DFT results

When unstrained GaSe (P63/mmc) is measured, the smallest direct gap is 1.97 eV (powder, diffuse reflectance). At the HSE06+D3 level, β-GaSe (P63/mmc) (biaxially strained by +2% in the (10-10) plane, cell otherwise fixed) shows a calculated smallest direct gap of 1.845 eV.
According to Stillinger-Weber (force field), Cd4Zn2S3Se3 (P3m1) has a minimum optical phonon frequency ω_min at the Γ point (imaginary modes negative) of 39.30 cm-1.
According to SOGGA, NbNiSi (P63mc) has a volume per atom of 13.4 A^3/atom.
At the HSE06 level, Ga2GeSe (I-42d) shows a mass density of 5.029 g/cm3, a mean nearest-neighbor separation of 2.467 Å, a lattice parameter a of 5.750 Å, a c-axis length of 11.63 Å and a mean nearest-neighbour (NN) distance of selenium for a coordination number of 4 of 2.569 Å.
At the PBEsol level, HfMoSn2S8 (C2/m) shows a volume per atom of 22.3 A^3/atom.
According to r2SCAN, In4HgSeTe2 (P2/m) (at 2 GPa) has a volume per atom of 27.1 A^3/atom.
According to PET-OMAD-S (machine-learned potential), W3Zn2CdGe6 (Fmmm) has an E_f of 0.37 eV per atom.
According to PBEsol, Hf4PtCo (P4/mmm) has an E_f of -0.48 eV per atom.
According to r2SCAN, HfIr (P4/mmm) has a mass density of 17.83 g/cm3, a mean nearest-neighbor separation of 2.838 Å, a lattice parameter a of 3.083 Å, a c-axis length of 3.633 Å and a ⟨dNN⟩ (Hf site, 12-fold coordination) of 2.919 Å.
According to HSE06, Mg2CdHgZn2Te6 (P2) has a minimum first-shell distance around Mg of 2.802 Å and a first-shell Mg bond distance (max.) of 2.844 Å.
At the PBEsol level, ZrV4W (F-43m) shows a bulk modulus K of 198 GPa.
At the WC level, Ba2ZnP2 (Ibam) shows an E_f of -0.93 eV per atom.
According to r2SCAN, HfZrVN2 (R3m) has a mass density of 9.169 g/cm3, a mean nearest-neighbor separation of 2.171 Å, a lattice parameter a of 3.136 Å, a c-axis length of 22.24 Å and a ⟨dNN⟩ (V site, 3-fold coordination) of 2.072 Å.
According to HSE03, ZrPtNi4 (F-43m) has a calculated VBM–CBM gap of 0.00 eV.
At the r2SCAN level, CuGa3Sb2Te2 (P-4m2) shows a mass density of 5.696 g/cm3, a mean nearest-neighbor separation of 2.615 Å, a lattice parameter a of 4.308 Å, a c-axis length of 12.12 Å and a ⟨dNN⟩ (Sb site, 4-fold coordination) of 2.644 Å.
Experimentally, RhPb2 (I4/mcm) has a volume of 21.64 Å³/atom (diffraction). According to PBEsol, RhPb2 (I4/mcm) has a volume per atom of 21.6 A^3/atom.
According to PBEsol, CuGaBr4 (C2) has a calculated VBM–CBM gap of 1.76 eV.
At the PBEsol+D3(BJ) level, I2Cl (P1) shows a highest Γ-point phonon frequency of the simulation cell of 305.0 cm-1.
At the r2SCAN level, MgHfN2 (I41/amd) shows a ΔE (vs. R-3m phase) of -13.03 meV per atom.
At the HSE12s level, TaRh2Ni (P4/mmm) shows a density of states N(E) averaged over approximately EF ± 0.2 eV of 0.680 states/eV per atom and a ⟨vF⟩ of 3.391 10⁵ m/s.
At the HSE06 level, BaSr2CaS4 (P2/m) shows a calculated VBM–CBM gap of 3.31 eV.
As measured, ZrS2 (P-3m1) has a thermal conductivity of 2.22 W/(m K). According to PET-OMat-S+D3(BJ) (machine-learned potential), 1T-ZrS2 (P-3m1) has an isotropic average of the lattice thermal conductivity tensor at 300 K of 10.88 W/(m·K), a κ_lat ⊥ c at 300 K of 14.53 W/(m·K), a lattice thermal conductivity parallel to c (300 K) of 3.580 W/(m·K) and an orientation-averaged phonon thermal conductivity at 300 K for isotopically pure material of 11.07 W/(m·K).
According to r²SCAN+D3(BJ)+SOC, LaYCu2Ge2 (P-3m1) has a density of states N(E) averaged over approximately EF ± 0.2 eV of 0.258 states/eV per atom.
According to vdW-DF3-opt1, Ti2TaNbC4 (Pmm2) has a density of states N(E) averaged over approximately EF ± 0.2 eV of 0.304 states/eV per atom.